Task: estimate the r2SCAN+SOC result for CdZn₃SeTe₃ (No. 38).
Answer: formation energy from the elements -0.6 eV/atom

Task: estimate the MACE-MPA-0 (machine-learned potential) result for Ba₂LuAsO₆ (No. 225).
Answer: volume per atom 14 A^3/atom

Q: What does PBEsol give for NbO (No. 166)?
A: The elastic constant C13 is 116.5 GPa, the elastic constant C33 is 569.1 GPa, the elastic constant C44 is 168.5 GPa, the Poisson's ratio (Voigt–Reuss–Hill average) is 0.272, the v_L (polycrystal) is 7.441 km s⁻¹ and the shear sound speed (polycrystalline) is 4.163 km s⁻¹.

Q: What does HSE06 give for RhAl₃ (No. 63)?
A: The bulk elastic modulus is 140 GPa.

Q: What does PET-OMat-S (machine-learned potential) give for KNaSrSn (No. 216)?
A: The volume per atom is 34 A^3/atom.

Task: estimate the HSE06 result for CsInTe₂ (No. 119) (remark: without LO-TO splitting).
Answer: top zone-centre optical mode 182 1/cm

Task: estimate the r2SCAN result for RbAg₂RhF₆ (No. 148) (ε_biax = +1.6% in the (112̄0) plane).
Answer: c lattice constant 14.75 angstrom, crystal density 5.142 g cm⁻³, mean distance to the closest neighbouring atom 2.133 angstrom, shortest bond length from Ag to its first coordination sphere 2.329 angstrom, longest center-to-vertex distance in the Ag coordination polyhedron 2.353 angstrom and strain perpendicular to the (112̄0) plane -1.788 %

Task: estimate the DD-r2SCANH+SOC result for ZnSn₂O₅ (No. 63).
Answer: calculated smallest direct gap 4.262 eV

Task: estimate the HISS result for PbZn₃STe₃ (No. 160).
Answer: average electron effective mass 0.53 mₑ

Task: estimate the SevenNet-l3i5 (machine-learned potential) result for FeRh₃Al₂ (No. 123).
Answer: lowest zone-center optical phonon frequency (negative if imaginary) 86.76 1/cm

Q: What does PET-MAD-S 1.6 (machine-learned potential) give for HfPdIn₂ (No. 123) (remark: without LO-TO splitting)?
A: The top zone-centre optical mode is 151 1/cm.

Q: What does r2SCAN give for TiAuZn (No. 99)?
A: The product of resistivity and electron mean free path, averaged over directions is 11.17 10⁻¹⁶ Ω m², the bulk resistivity × MFP, basal plane is 9.613 10⁻¹⁶ Ω m² and the ρλ product along [001] is 16.52 10⁻¹⁶ Ω m².

Q: What does HSE06 give for Ca₂HgNAs (No. 123)?
A: The calculated energy gap is 0.0 eV.

Q: What does revTPSS give for LaZnSi (No. 187)?
A: The calculated energy gap is 0.0 eV.

Task: estimate the HSE06 result for YPdAs (F-43m).
Answer: volume per atom 21 A^3/atom

Task: estimate the r2SCAN+rVV10 result for MoCu₂Al (No. 65).
Answer: density of states N(E) averaged over approximately E_F ± 0.4 eV 0.280 states/eV per atom

Task: estimate the HSE06 result for Rb₂CrF₅ (No. 123) (ε_biax = +1.5% in the (001) plane).
Answer: unit cell dimension a 6.418 angstrom, c lattice constant 3.873 angstrom, crystal density 3.309 g cm⁻³, mean distance to the closest neighbouring atom 2.179 angstrom, shortest bond length from F to its first coordination sphere 1.897 angstrom and longest center-to-vertex distance in the F coordination polyhedron 1.937 angstrom

Task: estimate the PBEsol result for Al₄As₃Bi (No. 215).
Answer: formation energy from the elements -0.3 eV/atom

Task: estimate the r2SCAN result for Heusler HfPd2Sn (Fm-3m) (+1.6% biaxial strain in the (001) plane, other dimensions held).
Answer: mean distance to the closest neighbouring atom 2.871 angstrom, shortest bond length from Hf to its first coordination sphere 2.871 angstrom and longest center-to-vertex distance in the Hf coordination polyhedron 2.871 angstrom

Q: What does PBEsol give for Pb4ZnS5 (I-4m2)?
A: The volume per atom is 31 A^3/atom.

Q: What does r2SCAN give for PdF₄ (No. 43) ((001)-plane biaxial strain: +2.4%, cell clamped out of plane)?
A: The calculated energy gap is 1.2 eV.

Q: What does TM give for Cu₂CdSiSe₄ (No. 31) ([010] axis strained uniaxially by +2%)?
A: The calculated energy gap is 0.6 eV.

Task: estimate the PBEsol result for KPd2H (Fd-3m) (remark: doubtful: the gap is so narrow that the bands may be crossed or inverted).
Answer: calculated smallest direct gap 0.647 eV

Q: What does r2SCAN give for SrCuZnGa (R3m)?
A: The volume per atom is 22 A^3/atom.

Q: What does rVV10+SOC give for Ni₅Cu (No. 123) (same cell size and shape as Ni₅Ag)?
A: The density of states N(E) averaged over approximately E_F ± 0.2 eV is 1.569 states/eV per atom, the highest spin moment of any atom is 0.675 μ_B and the magnitude of the largest atomic orbital magnetic moment is 0.056 μ_B.

Q: What does PBEsol give for Ta5Mo (Cmmm)?
A: The volume per atom is 17 A^3/atom.

Task: estimate the PBEsol result for B20 CoSi ([111] axis strained uniaxially by +1.5%).
Answer: calculated energy gap 0.0 eV

Task: estimate the TPSS result for LiTiPdGa (No. 216).
Answer: volume per atom 14 A^3/atom

Task: estimate the rev-vdW-DF2 result for MnGa₂ (No. 191) (remark: doubtful: it includes the strain energy of another functional's geometry).
Answer: formation energy from the elements 0.2 eV/atom

Task: estimate the HSEsol result for NiGaO₃ (No. 194) (ε_biax = +0.5% in the (112̄0) plane) (remark: doubtful).
Answer: calculated energy gap 1.8 eV

Q: What does LDA give for LaZnAs (P3m1)?
A: The density of states N(E) averaged over approximately E_F ± 0.2 eV is 0.131 states/eV per atom.

Q: What does LDA give for cubic Na3Sb (Fm-3m) (+0.5% uniaxial strain along [001])?
A: The volume per atom is 24 A^3/atom.
Experiment gives unstrained Na3Sb (P63/mmc) a volume of 29.48 Å³/atom (diffraction).